Simulation summary

When Sr2ZrGeO6 (#225) is calculated with revPBE, the cell volume per atom is 13.1 Å^3/atom. When KInP2S7 (#5) (biaxial ε_∥ = -1.5%, (010) plane) is calculated with MACE-MPA-0 (machine-learned potential), the cell volume per atom is 26.0 Å^3/atom. When unstrained KInP2S7 (C2) is measured, the volume is 24.74 Å³/atom (diffraction). When ordered Sr0.5Ca0.5TiO3 (#63) (biaxial ε_∥ = +2%, (001) plane) is calculated with rigid-ion Morse (force field), the cell volume per atom is 11.9 Å^3/atom. We ran PET-OMAD-S (machine-learned potential) on ZnZr2NiIn (Cmmm) (at 5 GPa) and found that its cell volume per atom is 17.0 Å^3/atom. When GeGa4Te7 (P-3m1) is calculated with rev-vdW-DF2, the cell volume per atom is 26.6 Å^3/atom. When MgTi4O8 (#166) is calculated with GFN1-xTB (tight binding), the cell volume per atom is 9.9 Å^3/atom. When ordered Si0.5Ge2.5Sb4 (#6) is calculated with DFT (PBE), the cell volume per atom is 34.3 Å^3/atom. We ran r2SCAN+D4 on zincblende AlAs (#216) and found that its cell volume per atom is 22.6 Å^3/atom. Measurements on AlAs (F-43m) find a volume of 22.67 Å³/atom (diffraction).